{"compound": "NbMn2Pd8", "space_group": "No. 12", "method": "r2SCAN", "4d orbital population per Nb atom (occupied states)": 3.9, "niobium 4d band centre (filled states only, Fermi level at zero) [eV]": -3.13, "3d orbital population per Mn atom (occupied states)": 5.4, "manganese 3d band centre (filled states only, Fermi level at zero) [eV]": -3.25, "4d orbital population per Pd atom (occupied states)": 9.3, "palladium 4d band centre (filled states only, Fermi level at zero) [eV]": -3.06}
{"compound": "K2MgU3O11", "space_group": "No. 167", "method": "r2SCAN", "electric field gradient V_zz at K [×10²¹ V/m²]": 0.31, "asymmetry parameter of the electric field gradient at K": 0.00, "abs(C_Q) for K [MHz]": 0.458, "highest K NQR frequency [MHz]": 0.229, "electric field gradient V_zz at Mg [×10²¹ V/m²]": 0.34, "asymmetry parameter of the electric field gradient at Mg": 0.00}
{"compound": "Ba3In2Sn2", "space_group": "C2/m", "method": "r2SCAN", "electric field gradient V_zz at In [×10²¹ V/m²]": -2.90, "asymmetry parameter of the electric field gradient at In": 0.15, "abs(C_Q) for In [MHz]": 54.1, "highest In NQR frequency [MHz]": 9.00, "electric field gradient V_zz at Sn [×10²¹ V/m²]": 16.5, "asymmetry parameter of the electric field gradient at Sn": 0.90}
{"compound": "CoIr5Ga4", "space_group": "P4/mmm", "method": "r2SCAN", "magnetic moment at the Co site [μ_B]": 2.15}
{"compound": "K2Co(SeO4)2·2H2O", "space_group": "No. 2", "method": "r2SCAN+U", "V/N [Å3/atom]": 12.5, "observed": "volume = 12.52 Å³/atom (diffraction)"}
{"compound": "Gd3Si2S8Cl", "space_group": "No. 15", "method": "r2SCAN", "computed E_g (direct) [eV]": 2.52}
{"compound": "C15H11N5O", "space_group": "No. 2", "method": "r2SCAN+rVV10", "mean C Bader volume [Å3]": 10.3, "mean H Bader volume [Å3]": 6.1, "mean O Bader volume [Å3]": 12.8, "mean N Bader volume [Å3]": 14.0}
{"compound": "La6CrSn2S14", "space_group": "No. 1", "method": "r2SCAN", "single-crystal elastic constant C11 [GPa]": 69.3, "single-crystal elastic constant C12 [GPa]": 46.1, "single-crystal elastic constant C13 [GPa]": 48.0, "single-crystal elastic constant C22 [GPa]": 97.8, "single-crystal elastic constant C23 [GPa]": 36.8, "single-crystal elastic constant C33 [GPa]": 100}
{"compound": "Rh2ZnIn", "space_group": "No. 123", "method": "r2SCAN", "ρλ along the worst axis [×10⁻¹⁶ Ω m²]": 15.8}
{"compound": "phospham", "space_group": "No. 13", "method": "r2SCAN shifted to the HSE06 gap", "direct absorption edge (α = 1 μm⁻¹) [eV]": 6.45, "computed energy difference ΔE (absorption onset minus band gap) [eV]": 0.03, "direct absorption edge (α = 10 μm⁻¹) [eV]": 6.87, "coefficient of direct absorption for 589 nm light [per μm]": 0.00, "ideal solar cell efficiency for a 0.5 μm thick absorber with direct absorption only [%]": 0.0}
{"compound": "BaRu2Si2", "space_group": "Fddd", "method": "r2SCAN", "average interband contribution to Im(ε) in the 800–2500 nm range": 23}
{"compound": "Sc8Zr2In", "space_group": "No. 12", "method": "r2SCAN", "5p orbital population per In atom (occupied states)": 3.0, "indium 5p band centre (filled states only, Fermi level at zero) [eV]": -1.84}
{"compound": "Y2RhPtGa4", "space_group": "No. 38", "method": "r2SCAN", "real permittivity ε′ at 633 nm": -0.83, "ε″(633 nm)": 21}
{"compound": "CsK5O2I2", "space_group": "Cmmm", "method": "r2SCAN+rVV10", "shortest K–O bond length [angstrom]": 2.63, "shortest Cs–O bond length [angstrom]": 2.86, "shortest K–I bond length [angstrom]": 3.66}
{"compound": "Ag2PuO4", "space_group": "No. 65", "method": "r2SCAN+U", "magnetic moment [μ_B/atom]": 0.29}
{"compound": "HfTiRh", "space_group": "P4/nmm", "method": "r2SCAN", "abs(C_Q) for Ti [MHz]": 4.96, "highest Ti NQR frequency [MHz]": 1.06, "electric field gradient V_zz at Rh [×10²¹ V/m²]": -0.92, "asymmetry parameter of the electric field gradient at Rh": 0.00}